Computed values

Formula	Symmetry	Case	Functional	Remark	Calculated band gap Eg [eV]	experiment
beta-tridymite silicon dioxide	P63/mmc, hexagonal	shear strain of +4.5% between the [1-100] and [11-20] directions	HSE06@PBE	-	7.08	unstrained SiO2 (quartz, P3121): band gap = 9.0 eV (approximate)
Hg2Re2O7 (mercury rhenium oxide)	Fd-3m, cubic	-	revPBE	-	0.00	-
Sr2PdAu3Ge4 (strontium palladium gold germanide)	Ibam, orthorhombic	50% unlike-species pairs, Ibam ordering	optB88-vdW	-	0.00	-
Ir7Pt	Cmmm	-	rSCAN	-	0.00	-
GeSiO2S2	C2, monoclinic	-	HSE06@PBE	-	3.57	-
lithium gallium telluride	-	sheet, keeping the InGaTe2 lattice	PBEsol	-	0.00	-
cubic caesium cadmium chloride	-	-	r2SCAN0	-	4.29	CsCdCl3 (P63/mmc): optical gap = 4.75 eV (optical absorption)
CuZn3O4 (copper zinc oxide)	C2/m, monoclinic	ε_biax = -1.5% in the (001) plane	r2SCAN	-	0.71	-
ScSb3Se3Te3	Cm, monoclinic	-	HSE06	-	1.06	-
InGaAl4N6	Cm	-0.8% biaxial strain in the (100) plane	HSE06@PBE	-	3.73	-
PbSrZr2O6 (lead strontium zirconium oxide)	P4/mmm, tetragonal	at 12 gigapascals	HSE06@PBE	-	4.67	-
PbSrHfTiO6	Pmm2, orthorhombic	-	GW (G0W0@PBE)	-	4.32	-
molybdenum ditelluride	-	sheet	HSE06	-	1.68	-
AgCuAl intermetallic	P3m1, trigonal	-1.2% strain applied along the [0001] axis	vdW-DF2	-	0.00	-
KF	Fm-3m	-	PBEsol	-	5.83	band gap = 10.8 eV
K3TaNb2O9 (potassium tantalum niobium oxide)	P4/mmm, tetragonal	shear strain of +1.12% between the [001] and [110] directions	r2SCAN	-	2.22	-
nickel monosulfide	Fm-3m, cubic	-	r2SCAN	-	0.00	NiS (hexagonal NiAs-type, low-temperature phase, P63/mmc): band gap = 0.15 eV (single crystal, optical reflectivity)
ordered Sn0.125Si0.375Ge0.5	Amm2, orthorhombic	-	LDA	doubtful: the gap is so narrow that the bands may be crossed or inverted	0.11	-
ScBiAl2O6 (scandium bismuth aluminum oxide)	R3, rhombohedral	ε_biax = +1% in the (0001) plane	HSE06	-	4.16	-
CdHg5Te6 (cadmium mercury telluride)	C2, monoclinic	+3% biaxial strain parallel to (001), zero out-of-plane strain	HSE06@PBE	-	1.16	-
HgZn3S2Se2	Cm	+1.5% uniaxial strain along [100]	PBEsol	-	0.36	-
Mo3O5Se4	Amm2, orthorhombic	-	HSE06	-	0.00	-
matlockite-type BaFCl	P4/nmm	at 4.5 GPa	r2SCAN+D4	-	5.80	-
TeSe3	P4/mmm, tetragonal	+1.6% strain applied along the [001] axis	LDA	-	0.00	-
LiHg6Cd intermetallic	P4/mmm, tetragonal	-	PBEsol	-	0.00	-
Sc3TiN4	Pm-3m	-	PBE	-	0.00	-
HfTa3NbC5 (hafnium tantalum niobium carbide)	I4mm, tetragonal	ε_biax = +1.5% in the (100) plane	PBEsol	-	0.00	-
rhombohedral tungsten disulphide	-	-	HSE06@PBE	-	1.36	optical gap = 2.07 eV (3R)
Cu2AlGaO4 (copper aluminum gallium oxide)	P-3m1, trigonal	ε_biax = -2% in the (0001) plane	PBE	-	1.26	unstrained CuAl0.5Ga0.5O2 (alloy, R-3m): band gap = 2.84 eV (optical absorption)
SnZn3O4 (tin zinc oxide)	Cm, monoclinic	-	PBEsol	-	0.72	-
BaBrI	F-43m, cubic	at 4 gigapascals	PBE+D3(BJ)	-	4.05	BaBrI (Pnma) at ambient pressure: optical gap = 5.35 eV (exciton peak in VUV luminescence excitation spectrum)
half-Heusler titanium cobalt antimonide	-	-	GW (G0W0@PBE)	-	1.39	-